Calculated properties

crystal & space group & system & functional & result & experiment \\
\hline
CsAs4O6F & P1 & - & rev-vdW-DF2 & net spin moment 0.00 μB per atom & - \\
Ag2Se & P-4m2 & - & PBE & net spin moment 0.00 μB per atom & - \\
rhombohedral Na$_{3}$VO$_{4}$·3H$_{2}$O & R3 & - & r2SCAN+U+rVV10 & net spin moment 0.00 μB per atom & - \\
cubic PdCuSn & F$\bar{4}$3m & - & r2SCAN & net spin moment 0.00 μB per atom & - \\
orthorhombic CuGaS$_{2}$ & Pmc2$_{1}$ & - & r2SCAN & volumetric mass density 4.41 g/cm^3; energy above the lowest-energy combination of other phases 12 meV per atom; cohesive energy 3.86 eV/atom & CuGaS2 (gallite, I-42d): density = 4.35 g/cm³ (calculated from X-ray cell) \\
ilmenite AgSbO3 & R-3 & - & HSE06 & calculated smallest direct band-gap energy E$_{g}$,dir 1.59 eV & AgSbO3 (Fd-3m): band gap = 2.3 eV (powder, spectroscopic ellipsometry) \\
monoclinic Sr$_{2}$ScVO$_{6}$ & C2/m & - & r2SCAN & net spin moment 0.00 μB per atom & - \\
LaMo4P12 & Im-3 & - & PBE & net spin moment 0.00 μB per atom & - \\
tetragonal MgFeP & P4/nmm & - & r2SCAN+rVV10 & calculated energy band gap 0.00 eV & - \\
rhombohedral Mn$_{2}$Co$_{4}$GaP & R$\bar{3}$m & - & r2SCAN & ΔE$_{f}$ -0.33 eV/atom & - \\
ThTi2H6 & R3 & temperature: 300 & PET-OMat, anharmonic (SCPH), static frequency at 300 K (on a structure that the potential relaxed and DFT didn't) & lowest static optical phonon frequency at Γ (SCPH, ML potential, 300 K) 94 1/cm & - \\
Ba2CoMoO6 & Fm-3m & - & r2SCAN & largest local moment 2.60 Bohr magnetons; magnetization 0.00 T; energy change from FM to the most stable non-FM ordering -16 meV per magnetic atom & ordered moment = 2 μB (for Co, 4 K, neutron diffraction) \\
AgGaSiTe4 & I-4 & - & r2SCAN & ΔE$_{f}$ -0.20 eV/atom & - \\
hexagonal SrIn$_{2}$As$_{2}$ & P6$_{3}$/mmc & - & r2SCAN+rVV10 & volumetric mass density 5.52 g/cm^3; energy above the lowest-energy combination of other phases -60 meV per atom; cohesive energy 3.47 eV/atom & - \\
orthorhombic LiNiSnO$_{4}$ & Imma & - & r2SCAN+U & volumetric mass density 5.36 g/cm^3; energy above the lowest-energy combination of other phases 40 meV per atom & - \\
orthorhombic BPO$_{4}$ & C222$_{1}$ & - & HSE06 & calculated smallest direct band-gap energy E$_{g}$,dir 9.00 eV & - \\